{"formula": "CuPt-ordered In2PAs", "case": "(10-10) plane strained biaxially by +3%", "xc": "PBEsol+D3(BJ)", "volume [Å³/atom]": 26.8}
{"formula": "Ta1 Ti1 W2", "sg": "#47", "xc": "EAM (force field)", "lowest optical phonon at the zone centre (negative if imaginary) [cm⁻¹]": 96.69}
{"formula": "Si2CO6", "sg": "C2", "case": "at 2 GPa", "xc": "DFT-LDA", "calculated smallest direct gap [eV]": 6.561}
{"formula": "cubic zinc telluride", "xc": "DFT (PBEsol)", "remark": "doubtful", "static dielectric constant": 11.5, "measured": "static permittivity 9.67 (sphalerite)"}
{"formula": "Al3 As4 In5 P4", "sg": "#8", "xc": "DFT (PBEsol)", "bulk modulus [GPa]": 67}
{"formula": "copper monosulfide", "sg": "#131", "case": "(001) plane strained biaxially by +1%", "xc": "PET-MAD-S 1.6 (machine-learned potential)", "volume [Å³/atom]": 17.9, "measured": "unstrained CuS (P63/mmc): volume 16.82 Å³/atom (55 K, diffraction)"}
{"formula": "Cd1 Hg1 S4 Zn2", "sg": "#8", "xc": "AM05", "bulk modulus [GPa]": 64}
{"formula": "Hf3 O8 Zr1", "sg": "#111", "case": "(001) plane strained biaxially by -1%", "xc": "DFT (PBEsol)", "lowest optical phonon at the zone centre (negative if imaginary) [cm⁻¹]": 87.21, "mean electronic relative permittivity": 5.244, "long-wavelength refractive index (mean over directions)": 2.290, "birefringence (extraordinary less ordinary index)": -0.086}
{"formula": "CuMgS2", "sg": "C2/m", "xc": "WC", "volume [Å³/atom]": 17.0}
{"formula": "Ga1 In1 N2", "sg": "#156", "case": "(10-10) plane strained biaxially by +1.5%", "xc": "DFT (PBE)", "lattice constant c [Å]": 5.645, "density [g/cm³]": 6.226, "mean distance to the nearest neighbour [Å]": 2.028, "shortest distance from Ga to its first shell of neighbours [Å]": 1.963, "longest distance from Ga to its first shell of neighbours [Å]": 2.069, "strain normal to the (10-10) plane [%]": -1.078}
{"formula": "Lu1 O6 Sc2 Y1", "sg": "#123", "xc": "AM05", "remark": "doubtful", "hole mass (harmonic mean over directions) [m_e]": 0.640}
{"formula": "wurtzite cadmium sulphide", "case": "uniaxial strain ε = -2.4% along [11-20]", "xc": "DFT-LDA", "remark": "doubtful", "mean electronic relative permittivity": 6.607, "long-wavelength refractive index (mean over directions)": 2.570, "measured": "unstrained CdS (wurtzite, P63mc): electronic permittivity 5.32 (298 K), refractive index 2.506 (at 589 nm, 293 K)"}
{"formula": "fluorite-type PtGa2", "xc": "MACE-MPA-0 (machine-learned potential)", "shear modulus (Hill average) [GPa]": 16.64, "Young's modulus (Hill average) [GPa]": 47.01, "elastic constant C11 [GPa]": 104.2, "elastic constant C12 [GPa]": 82.26, "elastic constant C44 [GPa]": 22.02}
{"formula": "Ba1 O9 Sn1 Sr2 Ti2", "sg": "#156", "xc": "rigid-ion Morse (force field)", "volume [Å³/atom]": 12.7}
{"formula": "Ca1 Mg2 Sb2", "sg": "#164", "case": "(0001) plane strained biaxially by -0.75%", "xc": "DFT (PBEsol)", "volume [Å³/atom]": 27.6, "measured": "unstrained Ca1 Mg2 Sb2 (P-3m1): volume 28.51 Å³/atom (diffraction)"}
{"formula": "As1 Cs1 Fe2 Si1", "sg": "#107", "case": "↑↓↑↓ spin stacking of (100) planes", "xc": "optB88-vdW", "remark": "doubtful: it includes the strain energy of another functional's geometry", "energy relative to the ferromagnetic start [meV per Fe atom]": 17.04}
{"formula": "Al2 Cu1 Ru1", "sg": "#38", "xc": "DFT (PBEsol)", "formation energy [eV/atom]": -0.50}
{"formula": "Ge2 O8 Si1 Sn1", "sg": "#5", "xc": "PET-OMat-S (machine-learned potential)", "remark": "without LO-TO splitting", "highest zone-center phonon frequency [cm-1]": 1018}
{"formula": "Ge1 Sn7", "sg": "#215", "case": "uniaxial strain ε = -1.6% along [110]", "xc": "PET-OMat-S (machine-learned potential)", "energy relative to the unstrained cell [meV/atom]": 1.696, "uniaxial stress, positive in tension [GPa]": -0.937}
{"formula": "HZO", "sg": "#5", "xc": "DFT (PBE)", "remark": "doubtful: it includes the strain energy of another functional's geometry", "formation energy [eV/atom]": -3.47}
{"formula": "Na3Li3Cl4I2", "sg": "P2/m", "case": "+3% biaxial strain in the (100) plane, other dimensions held", "xc": "PET-MAD-S 1.6+D3(BJ) (machine-learned potential)", "energy relative to the unstrained cell [meV/atom]": 7.339, "mean in-plane stress, positive in tension [GPa]": 1.633}
{"formula": "TlGaPAs", "sg": "Pmm2", "xc": "PET-MAD-S 1.6 (machine-learned potential)", "remark": "without LO-TO splitting", "highest zone-center phonon frequency [cm-1]": 307}
{"formula": "Al2 Ga1 In1 P4", "sg": "#6", "case": "Pm ordered phase, 62% dissimilar pairs", "xc": "PET-OMat-S (machine-learned potential)", "volume [Å³/atom]": 22.2}
{"formula": "Ge1 Mg2 O8 Sn2", "sg": "#12", "xc": "r2SCAN meta-GGA", "mean electron effective mass [m_e]": 0.31}
{"formula": "yttrium orthoaluminate", "sg": "#148", "case": "at a pressure of 4 GPa", "xc": "HSE06@PBE", "calculated band gap [eV]": 6.68}
{"formula": "Ge1 O6 Sn1 Zn2", "sg": "#146", "case": "(0001) plane strained biaxially by +1.5%", "xc": "HSE06@PBE", "remark": "doubtful: the step to a band edge, which was taken from another method's bands, may not hold here", "calculated band gap [eV]": 2.72}
{"formula": "TaNbO5", "sg": "Pmn21", "case": "-1.5% uniaxial strain along [001]", "xc": "r2SCAN meta-GGA", "lattice constant a [Å]": 3.860, "lattice constant b [Å]": 3.933, "lattice constant c [Å]": 12.79, "density [g/cm³]": 6.053, "mean distance to the nearest neighbour [Å]": 1.872, "shortest distance from O to its first shell of neighbours [Å]": 1.783}
{"formula": "GaAlN2", "sg": "R3m", "xc": "DFT (PBE)", "lattice constant a [Å]": 3.164, "lattice constant c [Å]": 15.50, "density [g/cm³]": 4.622, "mean distance to the nearest neighbour [Å]": 1.918}
{"formula": "zinc-blende SiGe", "sg": "F-43m", "xc": "SCAN", "volume [Å³/atom]": 21.3}
{"formula": "Ga2 In4 Lu1 Y1", "sg": "#25", "case": "(001) plane strained biaxially by +3%", "xc": "DFT (PBEsol)", "volume [Å³/atom]": 22.4}
{"formula": "Al1 As5 Ga3 In1", "sg": "#160", "xc": "PET-OMat-S (machine-learned potential)", "volume [Å³/atom]": 24.9}
{"formula": "MnFe2Ni3", "sg": "C2/m", "xc": "MEAM (force field)", "volume [Å³/atom]": 11.5}